Calculated properties

TaNi5 (C2/m) by r2SCAN+rVV10 -> volume per atom 11.4 Å^3/atom
trigonal AgF<sub>6</sub>HfRb (P312, #149) by r2SCAN -> volumetric mass density 4.488 g cm⁻³, mean distance to the closest neighbouring atom 2.150 Å, lattice constant a 6.091 Å, unit-cell parameter c 5.595 Å, average Rb-site bond length (6 nearest neighbors) 2.833 Å
hexagonal ordered Mo<sub>0.75</sub>W<sub>0.25</sub>Te<sub>2</sub> (P-6m2, #187) by rev-vdW-DF2 -> highest Γ-point phonon frequency of the simulation cell 279.7 cm^-1, mixing enthalpy with respect to P-6m2 MoTe<sub>2</sub> and P-6m2 WTe<sub>2</sub> -3.573 meV per atom
monoclinic O<sub>6</sub>SrTa<sub>2</sub> (C2/m, #12), with the lattice vectors of CaTa<sub>2</sub>O<sub>6</sub> by HSE06 -> calculated bandgap energy 5.76 eV; vs expt.: unstrained O6SrTa2 (phase not stated): band gap = 4.4 eV (powder)
BaIrRhB2 (F222) by PBEsol+DMFT -> largest persistent d-electron local moment in the paramagnet 0.000 μ_B, largest instantaneous d-shell moment m<sub>inst</sub> 1.207 μ_B, quasi-particle mass in units of the bare band mass 1.018
TiFeO3 (Amm2) by HISS -> net spin moment 0.80 μB/atom
Nb2ZrC3 (Immm) by SOGGA -> formation energy -0.74 eV atom⁻¹
trigonal Ba<sub>3</sub>S<sub>9</sub>Sc<sub>2</sub>Zr (P-3m1, #164) by r2SCAN -> volume per atom 25.2 Å^3/atom
trigonal Al<sub>2</sub>Ru<sub>7</sub> (P-3m1, #164) by PBEsol (remark: without LO-TO splitting) -> highest phonon wavenumber at q = 0 (without LO–TO splitting) 376 cm^-1
tetragonal CdNaO<sub>4</sub>P (I-4, #82), (100) biaxial strain, ε = +1.5% by r2SCAN+D3(BJ) -> calculated bandgap energy 3.65 eV
orthorhombic Hg<sub>2</sub>PbTe<sub>4</sub>Zn (Pmm2, #25) by r2SCAN0 -> volume per atom 35.7 Å^3/atom
Ti2WAl3 (R-3m) by PBEsol+DMFT -> largest persistent d-electron local moment in the paramagnet 0.205 μ_B, largest instantaneous d-shell moment m<sub>inst</sub> 1.610 μ_B, quasi-particle mass in units of the bare band mass 1.181
rhombohedral As<sub>2</sub>In<sub>5</sub>NP<sub>2</sub> (R3m, #160), at 2 gigapascals by GFN1-xTB (tight binding) -> volume per atom 24.2 Å^3/atom
tetragonal Ir<sub>3</sub>MgNb<sub>2</sub> (P4/mmm, #123) by PET-OMat-S (machine-learned potential) -> volume per atom 16.0 Å^3/atom
monoclinic AcRb<sub>2</sub>S<sub>2</sub>Te<sub>2</sub>Y (P2/m, #10) by PBEsol -> average electronic part of the relative permittivity 5.515, long-wavelength refractive index n<sub>∞</sub> averaged over polarisation directions 2.348
orthorhombic ordered In<sub>0.25</sub>Al<sub>0.75</sub>P<sub>0.75</sub>As<sub>0.25</sub> (Pmm2, #25) by r2SCAN -> volumetric mass density 3.381 g cm⁻³, mean distance to the closest neighbouring atom 2.413 Å, lattice constant a 3.980 Å, lattice parameter b 3.981 Å, unit-cell parameter c 11.27 Å, average In-site bond length (4 nearest neighbors) 2.532 Å
tetragonal CuIr<sub>2</sub>Zn (P4mm, #99), ε_[100] = -0.75%, uniaxial by PBEsol -> volume per atom 13.3 Å^3/atom
TiMoSi (P4/nmm) by HISS -> volume per atom 15.1 Å^3/atom
orthorhombic ordered CuIn<sub>0.5</sub>Ga<sub>0.5</sub>SeS (Fmm2, #42), ε_[010] = -2.25%, uniaxial by SevenNet-0 (machine-learned potential) -> elastic strain energy 2.347 meV per atom, stress along the uniaxial loading direction (positive for tension) -1.514 GPa
3R-NbSe<sub>2</sub> (R3m, #160), ε_[11-20] = -0.5%, uniaxial by GFN1-xTB (tight binding) (remark: doubtful: it relaxed to a cell whose proportions differ from the given one's by over 8%) -> volume per atom 17.6 Å^3/atom; vs expt.: unstrained NbSe2 (R3m): volume = 21.62 Å³/atom (diffraction)
Ni2Al3 (I4/mmm) by r2SCAN -> formation energy -0.53 eV atom⁻¹; vs expt.: Ni2Al3 (P-3m1): formation enthalpy = -282.42 kJ/mol (298 K)
cubic CsH<sub>6</sub>IrSr (F-43m, #216) by r2SCAN -> volumetric mass density 5.072 g cm⁻³, mean distance to the closest neighbouring atom 1.954 Å, lattice constant a 8.186 Å, average Sr-site bond length (12 nearest neighbors) 2.917 Å
hexagonal CuMgP (P6<sub>3</sub>mc, #186) by PET-OMAD-S (machine-learned potential) (remark: doubtful: it relaxed to a cell whose proportions differ from the given one's by over 8%) -> formation energy -0.43 eV atom⁻¹
orthorhombic AuKS<sub>2</sub> (Pmmm, #47) by PBEsol -> compression modulus 28 GPa